{"formula": "Ru4Ni", "sg": "I4/m", "xc": "r²SCAN", "remark": "doubtful: it includes the strain energy of another functional's geometry", "formation energy [eV per atom]": 0.31}
{"formula": "Co₆NiTa₂Ti₂", "sg": "P3m1, no. 156", "xc": "GGA-PBEsol", "formation energy [eV per atom]": -0.21}
{"formula": "FeRh₂Ga₃", "sg": "P4/mmm, no. 123", "xc": "SCAN", "remark": "doubtful: it includes the strain energy of another functional's geometry", "formation energy [eV per atom]": -0.49}
{"formula": "Nb3Rh", "sg": "Cmcm", "xc": "HSE", "formation energy [eV per atom]": -0.30}
{"formula": "NbSn₂S₆", "sg": "C2/m, no. 12", "xc": "SOGGA", "remark": "doubtful: it includes the strain energy of another functional's geometry", "formation energy [eV per atom]": -0.59}
{"formula": "rutile GeO₂", "sg": "P4₂/mnm, no. 136", "xc": "HSE", "remark": "doubtful: two programs disagree under PBEsol", "formation energy [eV per atom]": -1.69, "measured": "formation enthalpy = -580.1 kJ/mol (298.15 K)"}
{"formula": "FePd₂Al₃", "sg": "P4/mmm, no. 123", "xc": "MACE-MPA-0 (machine-learned potential)", "formation energy [eV per atom]": -0.71}
{"formula": "Zr₃Pd₃Al₂Ga", "sg": "Ama2, no. 40", "xc": "OFR2", "remark": "doubtful: it includes the strain energy of another functional's geometry", "formation energy [eV per atom]": -0.77}